Cr2Rh9Ir in P4/mmm
functional: r2SCAN meta-GGA
shear elastic modulus: 159 GPa
E: 395 GPa
Poisson ratio: 0.24
theoretical density: 12.4 g/cm3
inverse volume compressibility: 253 GPa
A^U: 0.32

Sr3Pd2O6 in C2/c
functional: r2SCAN meta-GGA
stiffness matrix element C44: 54.6 GPa
stiffness matrix element C55: 65.8 GPa
stiffness matrix element C66: 51.1 GPa
stiffness matrix element C15: 11.1 GPa
stiffness matrix element C25: 0.6 GPa
stiffness matrix element C35: -1.9 GPa

La2RhSn8 in P4/mmm
functional: r2SCAN meta-GGA
resistivity × MFP, worst axis: 33.5 ×10⁻¹⁶ Ω m²

SrTm2S4 in Pnma
functional: r2SCAN meta-GGA
hole eff. mass (a direction): 0.48 m_0
mh* along c: 1.4 m_0
hole effective mass along b: 2.5 m_0

Mg8Ir in I4/mmm
functional: r2SCAN meta-GGA
DOS(EF): 0.33 per eV per atom

Sc2FeRhGa4 in Amm2
functional: r2SCAN meta-GGA
ΔEf: -0.60 eV atom⁻¹

Ca3Pd7Ge4 in C2/m
functional: r2SCAN meta-GGA
interband imaginary permittivity ε″ at 3 eV: 9.4
interband imaginary permittivity ε″ at 5 eV: 5.1

YB2C2 in P4/mbm
functional: r2SCAN meta-GGA
n(Y 4d) per atom summed over filled states: 1.8
centroid of the occupied Y 4d PDOS (EF = 0): -4.63 eV
n(B 2p) per atom summed over filled states: 2.3
n(C 2p) per atom summed over filled states: 3.4
centroid of the occupied C 2p PDOS (EF = 0): -5.59 eV

RbHoSnTe3 in P21/m
functional: r2SCAN+rVV10
effective electron mass in the b direction: 0.14 m_0
me* at 4° from a: 0.96 m_0
electron effective mass at 4° from the normal to the ab plane: 5.8 m_0

Sr2PdPtN in P4/mmm
functional: r2SCAN meta-GGA
Bader partial charge averaged over Sr sites: 1.40 e
Bader partial charge averaged over Pd sites: -1.26 e
Bader partial charge averaged over Pt sites: -0.26 e
Bader partial charge averaged over N sites: -1.28 e

CuHg2AlSe4 in I-4
functional: r2SCAN+rVV10
shear elastic modulus: 20.0 GPa
E: 54.2 GPa
Poisson ratio: 0.36
theoretical density: 6.75 g/cm3
inverse volume compressibility: 62.7 GPa
A^U: 0.99

C14H8N2O4 in Pc
functional: r2SCAN+rVV10
n(C 2p) per atom summed over filled states: 2.7
DOS-weighted average of E − E_VBM over occupied C 2p states: -4.83 eV
n(H 1s) per atom summed over filled states: 0.7
DOS-weighted average of E − E_VBM over occupied H 1s states: -5.60 eV
n(O 2p) per atom summed over filled states: 4.5
DOS-weighted average of E − E_VBM over occupied O 2p states: -3.53 eV

Fe5Ni6Zn in Immm
functional: r2SCAN meta-GGA
ωp: 5.70 eV
root-mean-square Fermi velocity: 4.77 ×10⁵ m/s
interconnect figure of merit ρλ: 10.9 ×10⁻¹⁶ Ω m²
lowest Drude plasma frequency: 5.56 eV
maximum plasma energy ħω_p: 5.89 eV
electrical resistivity times electron mean free path (ρ·λ) for transport along the best axis: 9.30 ×10⁻¹⁶ Ω m²

C15 TiFe2
functional: r2SCAN meta-GGA
m(Ti): -1.05 μ_B
m(Fe): 2.49 μ_B
experiment: TiFe2 (P63/mmc): ordered moment 1.4 μB (for Fe, the largest, on the 6h site, at 4 K)

ZnMnCl4 in P2/m
functional: HSE06 hybrid DFT
largest magnitude of the magnetisation integrated over one Mn-centred atomic sphere: 4.49 μ_B

K10PbHf3Mo12O48 in R-3
functional: r2SCAN shifted to the HSE06 gap
long-wavelength refractive index: 1.90
ε∞: 3.60
n at 589 nm: 1.94
long-wavelength refractive-index anisotropy: 0.032
birefringence (λ = 589 nm): 0.032
Vd: 27

β-LiGaO2
functional: r2SCAN meta-GGA
stiffness matrix element C11: 181 GPa
stiffness matrix element C12: 72.8 GPa
stiffness matrix element C13: 56.2 GPa
stiffness matrix element C22: 148 GPa
stiffness matrix element C23: 55.1 GPa
stiffness matrix element C33: 163 GPa

Co2Pd6Cu in Fmmm
functional: r2SCAN meta-GGA
fractional change in magnetic moment per fractional change in volume: 0.12
inverse volume compressibility: 175 GPa

Li3(NH)(NH2) in Pm
functional: r2SCAN meta-GGA
n(N 2p) per atom summed over filled states: 4.6
DOS-weighted average of E − E_VBM over occupied N 2p states: -2.68 eV
n(H 1s) per atom summed over filled states: 0.4
DOS-weighted average of E − E_VBM over occupied H 1s states: -6.25 eV

Ag2TiV2S6 in C2/m
functional: r2SCAN meta-GGA
Bader partial charge averaged over Ag sites: 0.41 e
Bader partial charge averaged over Ti sites: 1.84 e
Bader partial charge averaged over V sites: 1.52 e
Bader partial charge averaged over S sites: -0.95 e

Sr2FeScO5 in Cmc21
functional: r2SCAN+U
shortest Fe–O bond length: 1.86 Å
shortest Sc–O bond length: 2.14 Å
shortest Sr–O bond length: 2.45 Å

La4As3Te in Pmmm
functional: r2SCAN+rVV10
Re εr at 633 nm wavelength: 9.6
Im(ε) at 633 nm: 6.5

Pd6CuAg in P4/mmm
functional: r2SCAN meta-GGA
shear elastic modulus: 49.4 GPa
E: 135 GPa
Poisson ratio: 0.37
theoretical density: 11.4 g/cm3
inverse volume compressibility: 167 GPa
A^U: 1.3

Co3Ni4 in I4/mmm
functional: r2SCAN meta-GGA
n(Co 3d) per atom summed over filled states: 7.7
centroid of the occupied Co 3d PDOS (EF = 0): -3.01 eV
n(Ni 3d) per atom summed over filled states: 8.8
centroid of the occupied Ni 3d PDOS (EF = 0): -2.36 eV

Y2Zn2Te in P-6m2
functional: r2SCAN meta-GGA
stiffness matrix element C11: 119 GPa
stiffness matrix element C12: 42.6 GPa
stiffness matrix element C13: 50.5 GPa
stiffness matrix element C33: 91.2 GPa
stiffness matrix element C44: 46.2 GPa

C20H26O16Zn2 in P-1
functional: r2SCAN + spin-orbit coupling
SOC-induced valence-band spin splitting: 0.00 meV
k-linear spin-splitting coefficient of the valence band: 0.00 eV Å
conduction-band spin splitting: 0.00 meV
conduction-band spin-splitting coefficient α: 0.00 eV Å

K2Hf(OH)6 in R-3
functional: r2SCAN+rVV10
basal-plane hole effective mass: 7.0 m_0
mh* along c: 8.0 m_0

TlPuSiS4 in P-1
functional: HSE06 hybrid DFT
theoretical smallest direct gap: 2.82 eV

Hf6CuTe2 in P-62m
functional: r2SCAN meta-GGA
mean Hf Bader volume: 18.1 Å³
mean Cu Bader volume: 19.1 Å³
mean Te Bader volume: 29.1 Å³

CoNi2Ga3 in P4/mmm
functional: r2SCAN meta-GGA
cell volume per atom: 11.9 Å³ per atom

BaCa2AgF8 in P-1
functional: r2SCAN meta-GGA
shortest Ag–F bond length: 2.08 Å
shortest Ca–F bond length: 2.29 Å
shortest Ba–F bond length: 2.53 Å

LaZn2GaGe in Imm2
functional: r2SCAN meta-GGA
cell volume per atom: 19.6 Å³ per atom